Simulation summary

With GFN1-xTB (tight binding), we obtain for a freestanding sheet of SSe3W2 (isotropic in-plane strain of +0.5%) an energy relative to the unstrained structure of 0.642 meV atom⁻¹ and an average in-plane stress (tensile positive) of 0.685 N/m.
With DFT-PBE, we obtain for Bi5Sb3Se12 (Pm, #6) (+3.6% shear, axes [100] and [010]) a theoretical Eg of 0.90 eV.
With mBJ, we obtain for Mg4Zr2SnSiN8 (P1) (on the lattice of Mg4Ge2SnSiN8) a theoretical Eg of 3.96 eV.
Calculations on spinel FeCr2S4 (Fd-3m) (-1.5% biaxial strain in the (001) plane) with DFT-PBE (remark: not the ground state) yield a highest spin magnetic moment among all atomic sites of 3.076 μ_B, an energy relative to the unstrained structure of 3.322 meV atom⁻¹ and an average of the two in-plane principal stresses (tension taken as positive) of -1.846 GPa. Measurements on unstrained FeCr2S4 (Fd-3m) find an ordered moment of 4.2 μB (powder, for Fe, neutron diffraction).
With rev-vdW-DF2, we obtain for defect stannite zinc thiogallate a formation energy from the elements of -0.84 eV atom⁻¹.
With DFT-PBE, we obtain for GeNi2Si (P21/m, #11) (+2% isotropic strain within the (001) plane) a density of states N(E) averaged over approximately EF ± 0.4 eV of 0.278 states/eV per atom.
Calculations on Mg4O8SiSn (P3m1, #156) (under uniaxial strain of +1.5% in the [0001] direction) with revTPSS yield a theoretical Eg of 2.87 eV.
With DFT-PBE, we obtain for indium phosphide (under uniaxial strain of -2% in the [110] direction) a mass density of 4.622 g/cc, a mean NN distance of 2.566 Å, a shortest In nearest-neighbour distance of 2.566 Å, a first-shell In bond distance (max.) of 2.578 Å and an avg. transverse strain εT of 0.527 %. As measured, unstrained InP (F-43m) has a density of 4.787 g/cm³ (300 K).
Calculations on CaCd2PSb (P3m1, #156) with DFT-PBEsol yield a mass density of 5.597 g/cc, a mean NN distance of 2.783 Å, an a-axis length of 4.446 Å, a c lattice constant of 7.238 Å and an average of the 12 shortest interatomic distances from the Ca site of 3.400 Å.
With DFT-PBEsol, we obtain for GaMg2P4V (I-4, #82) a shear modulus (VRH average) of 15.08 GPa, a VRH-averaged elastic modulus E of 42.13 GPa, a C11 of 88.26 GPa, a C12 of 62.35 GPa, a C13 of 59.36 GPa and a C33 of 76.37 GPa.
With DFT (LDA), we obtain for Bi5Sb3 (R3m) (at 4.5 GPa) an average volume per atom of 29.6 A^3/atom.
With DFT-PBE, we obtain for AgAs2AuCd2 (R3m, #160) an average volume per atom of 22.3 A^3/atom.
Calculations on MoNbSi6W (Fmm2, #42) (-0.8% isotropic strain within the (001) plane) with PET-MAD-S 1.6 (machine-learned potential) yield an energy relative to the unstrained structure of 2.645 meV atom⁻¹ and an average of the two in-plane principal stresses (tension taken as positive) of -3.985 GPa.
Calculations on Fe5P4Ti3 (Pm, #6) with DFT-PBE yield a theoretical E_CBM − E_VBM over the mesh k-points only (may exceed the true Eg, taken as 0 if below 0.1 eV) of 0.00 eV.
Calculations on Ge4PbSi4Sn3 (Cm, #8) (under uniaxial strain of +0.5% in the [010] direction) with DFT (r2SCAN) yield a first-shell Ge bond distance (max.) of 2.663 Å and an avg. transverse strain εT of -0.103 %.
Calculations on WRuN (I-4m2) with r2SCAN+SOC yield a density of states N(E) averaged over approximately EF ± 0.2 eV of 0.724 states/eV per atom.
Calculations on DyNiSb (F-43m, #216) with HSE03 yield a highest spin magnetic moment among all atomic sites of 5.030 μ_B.
With DFT-PBEsol, we obtain for Ta5NbN6 (Cm) (+3% uniaxial strain along [100], other dimensions held) (remark: doubtful) a density of states N(E) averaged over approximately EF ± 0.4 eV of 0.120 states/eV per atom.
With PET-OMat-S+D3(BJ) (machine-learned potential), we obtain for α-quartz silica (-0.8% isotropic strain within the (0001) plane) an energy relative to the unstrained structure of 0.468 meV atom⁻¹ and an average of the two in-plane principal stresses (tension taken as positive) of -0.752 GPa.
With PBE+D3(BJ), we obtain for MoS4Sn (P-6m2, #187) (-0.75% isotropic strain within the (0001) plane) a strain along the (0001) plane normal of 0.273 %.
Calculations on MoSi4W (C2/m, #12) with DFT-PBEsol yield an average volume per atom of 13.3 A^3/atom.
With DFT-PBE, we obtain for CGeSiSn (R3m, #160) a density of states N(E) averaged over approximately EF ± 0.2 eV of 0.031 states/eV per atom.
With DFT-PBE, we obtain for Ba2O6PbTi (P4/mmm, #123) (at 5 gigapascals) an a-axis length of 4.144 Å, a c lattice constant of 8.234 Å, a mass density of 7.348 g/cc, a mean NN distance of 2.177 Å, a shortest Ti nearest-neighbour distance of 1.910 Å and a first-shell Ti bond distance (max.) of 2.072 Å.
Calculations on CoPt2Si6 (I4/mmm) with DFT-PBE yield a density of states N(E) averaged over approximately EF ± 0.2 eV of 0.172 states/eV per atom, a shear modulus (VRH average) of 43.12 GPa, a VRH-averaged elastic modulus E of 118.4 GPa, a C11 of 229.3 GPa, a C12 of 85.01 GPa and a C13 of 140.7 GPa.